| Crystal | Space group | Theory | Result | lab value |
|---|---|---|---|---|
| LiTbW2O8 | P2/c | r²SCAN shifted to the HSE06 gap | RI at 589 nm (along b) 2.08; refractive index at 589 nm nearly normal to the bc plane 2.10; refractive index (589 nm, 10° from c) 2.19 | - |
| Ba(IO3)2·H2O | C2/c | r²SCAN shifted to the HSE06 gap | RI at 589 nm (along b) 1.83; n (λ = 589 nm, E at 24° to a) 1.86; refractive index (589 nm, 65° from c) 1.96 | - |
| Au(H5O2)(NO3)4·H2O | C2/c | r²SCAN+rVV10 shifted to the HSE06 gap | RI at 589 nm (along b) 1.71; refractive index (589 nm, 13° from c) 1.83; n (λ = 589 nm, E at 40° to a) 1.90 | - |
| SrMoO4 | Cmcm | r²SCAN shifted to the HSE06 gap | refractive index n along [100] at λ = 589 nm 1.89; RI at 589 nm (along b) 1.97; index of refraction for c-polarized light (589 nm) 1.89 | SrMoO4 (I41/a): refractive index 1.866 (at 1800 nm, in the basal plane, minimum deviation in a prism), refractive index 1.8683 (at 1800 nm, along c, minimum deviation in a prism) |
| LiSr2Be(B2O5)(BO3) | P21/c | r²SCAN shifted to the HSE06 gap | refractive index (589 nm, 34° from c) 1.62; RI at 589 nm (along b) 1.63; n (λ = 589 nm, E at 18° to a) 1.66 | - |
| RaMnS2 | Cmcm | r²SCAN+rVV10 shifted to the HSE06 gap | refractive index n along [100] at λ = 589 nm 2.40; RI at 589 nm (along b) 2.42; index of refraction for c-polarized light (589 nm) 2.39 | - |
| RbCeON | R3m | r²SCAN shifted to the HSE06 gap | ordinary refractive index at 589 nm 2.51; index of refraction for c-polarized light (589 nm) 2.12 | - |
| CdInPuCl6 | P-31c | r²SCAN+rVV10 shifted to the HSE06 gap | ordinary refractive index at 589 nm 1.84; index of refraction for c-polarized light (589 nm) 1.81 | - |
| Ba5Ru2O9Br2 | P63/mmc | r²SCAN shifted to the HSE06 gap | ordinary refractive index at 589 nm 2.07; index of refraction for c-polarized light (589 nm) 2.08 | - |
| CuC10N2H8I2Cl2 | P-1 | r²SCAN+rVV10 shifted to the HSE06 gap | n (λ = 589 nm, E at 22° to a) 1.74; principal refractive index at 589 nm (10° from b) 1.92; refractive index (589 nm, 16° from c) 2.14 | - |
| PtC4N2H16Cl6 | Immm | r²SCAN+rVV10 shifted to the HSE06 gap | refractive index n along [100] at λ = 589 nm 1.76; RI at 589 nm (along b) 1.74; index of refraction for c-polarized light (589 nm) 1.74 | - |
| KLuTe2 | R-3m | r²SCAN shifted to the HSE06 gap+SOC | ordinary refractive index at 589 nm 2.84; index of refraction for c-polarized light (589 nm) 2.55 | - |
| LiNiCl4 | P-1 | r²SCAN+U+rVV10 shifted to the HSE06 gap | refractive index (589 nm, 36° from c) 1.81; n (λ = 589 nm, E at 24° to a) 1.84; principal refractive index at 589 nm (48° from b) 3.16 | - |
| Sn3Se2I2 | C2/m | r²SCAN+rVV10 shifted to the HSE06 gap | RI at 589 nm (close to the ab-plane normal) 3.83; n (λ = 589 nm, E at 4° to a) 4.53; RI at 589 nm (along b) 5.02 | - |
| RbCa2GaO4 | Cmcm | r²SCAN shifted to the HSE06 gap | refractive index n along [100] at λ = 589 nm 1.80; RI at 589 nm (along b) 1.79; index of refraction for c-polarized light (589 nm) 1.79 | - |
| NaBiHgF6 | P3 | r²SCAN shifted to the HSE06 gap | ordinary refractive index at 589 nm 1.76; index of refraction for c-polarized light (589 nm) 1.77 | - |